First-principles data

We ran GGA-PBEsol on Mn2CoNi in P4/mmm and found that its formation energy is 0.04 eV/atom.
When Ba2FeNiF8 in Cm is calculated with GGA-PBE, the formation energy is -3.03 eV/atom.
When PbZrSeS2 in Pm is calculated with rev-vdW-DF2, the formation energy is -1.11 eV/atom.
When PtAuSn8 in C222 is calculated with GGA-PBE, the formation energy is -0.17 eV/atom.
We ran DFT-LDA on an ultrathin sheet of MoReSe4 in Cm (layer number N = 1) (remark: doubtful: it includes the strain energy of another functional's geometry) and found that its formation energy is -0.39 eV/atom.
When HfZrGe2O8 in I-4m2 is calculated with GGA-PBE, the formation energy is -2.55 eV/atom.
When Al5In3P3As2Sb3 in Pm is calculated with vdW-DF-C09 (remark: doubtful: it includes the strain energy of another functional's geometry), the formation energy is -0.24 eV/atom.
When ordered Ta0.75Nb0.25 in Fm-3m is calculated with PET-MAD-S 1.6 (machine-learned potential), the formation energy is 0.00 eV/atom.
When YNi2 in Fd-3m is calculated with vdW-DF-C09, the formation energy is -0.45 eV/atom.
We ran GGA-PBE on Li2O in Fm-3m and found that its formation energy is -1.87 eV/atom. Experimentally, it has a formation enthalpy of -142.4 kcal/mol (fluorite type, 298 K).
We ran rVV10 on an ultrathin sheet of GeSb2Se2Te2 in R3m (layer number N = 1) (remark: doubtful: it includes the strain energy of another functional's geometry) and found that its formation energy is -0.08 eV/atom.
When zinc-blende CdSe in F-43m is calculated with SevenNet-l3i5 (machine-learned potential), the formation energy is -0.63 eV/atom. In experiments on CdSe (α, P63mc), the formation enthalpy is -143.8 kJ/mol (298.15 K, second law evaluation, transpiration vapour pressure).
We ran r²SCAN on SnGeO4 in Pc and found that its formation energy is -1.59 eV/atom.
When CuPt-ordered Ga2AsSb in R3m is calculated with PET-OMat-S (machine-learned potential), the formation energy is -0.21 eV/atom.
We ran rev-vdW-DF2 on SnGePCl in Pmn21 and found that its formation energy is -0.35 eV/atom.
When InAl2PAs2 in Imm2 is calculated with PBE+D4 (remark: doubtful: it includes the strain energy of another functional's geometry), the formation energy is -0.37 eV/atom.
We ran PET-OMat-S (machine-learned potential) on Cs3RbGa4S8 in C2 and found that its formation energy is -1.06 eV/atom.
We ran DFT-LDA on Ba3HfO5 in I4/mcm (remark: doubtful: it includes the strain energy of another functional's geometry) and found that its formation energy is -3.12 eV/atom.
We ran PBEsol+D3(BJ) on In5GaSb3As3 in Cm (remark: doubtful: it includes the strain energy of another functional's geometry) and found that its formation energy is -0.05 eV/atom.
We ran rSCAN on vacancy-ordered double perovskite Cs2SnBr6 in Fm-3m and found that its formation energy is -1.54 eV/atom.
We ran SevenNet-0 (machine-learned potential) on NaLiH4O2Cl2 in Cmcm and found that its formation energy is -1.40 eV/atom.
We ran DFT-LDA on 1T'-MoTe2 (remark: doubtful: it includes the strain energy of another functional's geometry) and found that its formation energy is -0.23 eV/atom. Experiment gives it a formation enthalpy of -84 kJ/mol (powder, 298.15 K, quoted from O'Hare and Hope).
When Sc2AlN3 in Cmc21 is calculated with GGA-PBE (remark: doubtful: it includes the strain energy of another functional's geometry), the formation energy is -1.60 eV/atom.
We ran GGA-PBE on Ga5PAs2Sb2 in R3m (remark: doubtful: it includes the strain energy of another functional's geometry) and found that its formation energy is -0.23 eV/atom.
We ran r²SCAN on RbKW2O6 in Fm-3m and found that its formation energy is -2.27 eV/atom.
We ran revPBE on RhNiAl2 in P4/mmm (remark: doubtful: it includes the strain energy of another functional's geometry) and found that its formation energy is -0.83 eV/atom.
We ran GGA-PBEsol on Fe3Ni3O8 in R-3m (remark: doubtful) and found that its formation energy is -1.12 eV/atom.
We ran GGA-PBEsol on Nb6AsP5 in Imm2 and found that its formation energy is -1.04 eV/atom.
We ran LDA+SOC on Nb2W2S7Se in Pm (remark: doubtful: it includes the strain energy of another functional's geometry) and found that its formation energy is -1.04 eV/atom.
When an ultrathin sheet of WMoSe2Te2 in Pm (layer number N = 1) is calculated with PET-OMat-S+D3(BJ) (machine-learned potential), the formation energy is -0.27 eV/atom.
We ran GGA-PBEsol on NiZnAl4 in I422 and found that its formation energy is -0.23 eV/atom.
When CsErS4 in P4/nbm is calculated with MACE-MPA-0 (machine-learned potential) (remark: not the ground state), the formation energy is -1.22 eV/atom.